Simulation summary

When Ta$_2$NbN$_3$ [P$\bar{6}$, No. 174] is calculated with PET-OMat-S (machine-learned potential), the elastic tensor component C$_{44}$ is 188.9 GPa.

We ran revPBE+D3 on the (100) surface of HgCd$_2$SeTe$_2$ [I$\bar{4}$m2, No. 119] (slab thickness = 9.2 Å) and found that its valence band maximum below the vacuum level is 5.16 eV.

We ran r2SCAN on the (010) surface of CuAl3 [C2/m] (6.9 Å film) (remark: doubtful: it includes the strain energy of another functional's geometry) and found that its surface energy γ is 1.08 J m-2.

When In substituting for Si in ZnSiO3 [Ibam] (12.5% In) is calculated with PBEsol, the lattice parameter along the a axis is 9.357 Å, the length of lattice vector b is 11.04 Å, the c is 5.514 Å, the mean dopant–neighbour distance over the 4 closest atoms is 2.015 Å and the relative change in volume per atom is 1.261 %.

When R-Nb$_2$O$_5$ [C2/m, No. 12] is calculated with HSE06@PBE, the calculated E$_g$ is 4.36 eV. Measurements on Nb2O5 (amorphous) find a band gap of 3.4 eV.

When WHfSe$_4$ [Cm, No. 8] is calculated with LDA, the electronic density of states near the Fermi level (within about 0.2 eV) is 0.515 states/eV per atom.

We ran PBE on a neutral C interstitial in Ni4GeSi3 [Pm] (32-atom cell) and found that its maximum change in position of a host atom is 0.228 Å.

When a nanosheet of MoSeTe [P6$_3$mc, No. 186] (layer count 3) is calculated with r2SCAN (remark: doubtful), the valence band maximum below the vacuum level is 5.67 eV.

When Sr4ZrTi3O12 [Im-3m] is calculated with rigid-ion Morse (force field), the Hill shear modulus is 96.37 GPa, the Young's modulus E in the Hill approximation is 243.4 GPa, the largest normal-mode wavenumber at the simulation cell's Brillouin-zone center is 866.0 cm^-1, the isotropic Poisson ratio (VRH) is 0.263, the polycrystalline P-wave velocity is 7.658 km/s and the v$_t$ (polycrystal) is 4.342 km/s.

We ran PBE on a (10$\bar{1}$0) surface slab of TaNb$_2$N$_3$ (t$_{film}$ ≈ 7 Å, surface ∥ parent {11-20}_hex, C replacing the outermost N) and found that its electronic density of states near the Fermi level (within about 0.2 eV) is 0.593 states/eV per atom.

We ran r2SCAN on a niobium dopant on a tantalum site (next to 4 Mo, 5 Ta and 5 W) in Ta$_2$W$_2$Mo [I4mm, No. 107] (25% Nb doping, +3% biaxial strain in the (001) plane) and found that its electronic density of states near the Fermi level (within about 0.4 eV) is 0.574 states/eV per atom.

When a neutral interstitial hydrogen atom in ordered MoS$_{1.75}$Se$_{0.25}$ [P3m1, No. 156] (relative to the pure elements, supercell of 48 atoms) is calculated with SevenNet-0+D3(BJ) (machine-learned potential), the E$_{form}$ is 0.93 eV.

We ran HSE06 on wurtzite SiC and found that its calculated E$_g$ is 3.16 eV. Experiment gives it a band gap of 3.2 eV (2H).

We ran LDA on a phosphorus dopant on a germanium site (site 4 of 6) in Ge$_6$Si [C2/m, No. 12] (1 out of 36) (remark: doubtful: it includes the strain energy of another functional's geometry) and found that its substitution energy is 0.40 eV.

We ran rev-vdW-DF2 on the (110) surface of Hf$_4$NbC$_5$ [I4/mmm, No. 139] (slab thickness = 6.9 Å) (remark: doubtful: it includes the strain energy of another functional's geometry) and found that its surface energy γ is 2.02 J m-2.

When the (110) surface of cubic InN (slab thickness = 10.6 Å) is calculated with PBEsol, the electron affinity is 4.84 eV. As measured, InN (P63mc) has an electron affinity of 5.8 eV (approximate value).

We ran HSEsol on a neutral vacant hydrogen site in Li$_2$PtH$_4$ [I4/mmm, No. 139] (supercell of 28 atoms) and found that its calculated largest eigenvalue gap in the neighborhood of the Fermi level is 1.240 eV, its calculated electronic gap between occupied and empty levels is 0.929 eV, its total magnetization of the cell is 1 Bohr magnetons and its maximum site-projected spin moment is 0.339 Bohr magnetons.

When a neutral N vacancy (site 2 of 8) in Ge3Si3N8 [Pm] (28-atom cell, from the pure elements) is calculated with PBEsol, the E$_{form}$ is 3.32 eV.

We ran SevenNet-l3i5 (machine-learned potential) on CaF2-type NiSi$_2$ and found that its volume is 13.4 Å3/atom. In experiments on NiSi2 (Fm-3m), the volume is 13.17 Å³/atom (diffraction).

When neutral antisite silicon on the platinum sublattice in orthorhombic PtSi (Pt-rich case, periodic cell with 32 atoms) is calculated with PET-MAD-S 1.6 (machine-learned potential), the E$_{form}$ is 4.26 eV.

When neutral antisite gallium on the arsenic sublattice in Ga$_3$AsSb$_2$ [P3m1, No. 156] (relative to the pure elements, supercell of 24 atoms) is calculated with PET-MAD-S 1.6 (machine-learned potential), the E$_{form}$ is 1.43 eV.

We ran HSE06@PBE on a neutral Se vacancy (site 2 of 2) in InGa3Te2Se2 [P3m1] (32-atom cell) (remark: doubtful: the cell, or its vacuum, may be too small for this result) and found that its calculated largest eigenvalue gap in the neighborhood of the Fermi level is 0.778 eV and its calculated electronic gap between occupied and empty levels is 0.778 eV.

We ran PBE on the (010) surface of ordered NiGe$_{0.5}$Si$_{0.5}$ [Pmc2$_1$, No. 26] (slab thickness = 16.9 Å) and found that its vacuum work function is 4.12 eV.

When a silicon dopant on an aluminum site (site 1 of 3) in HfAl$_3$ [C2/m, No. 12] (1 out of 24) is calculated with PBEsol, the electronic density of states near the Fermi level (within about 0.4 eV) is 0.282 states/eV per atom.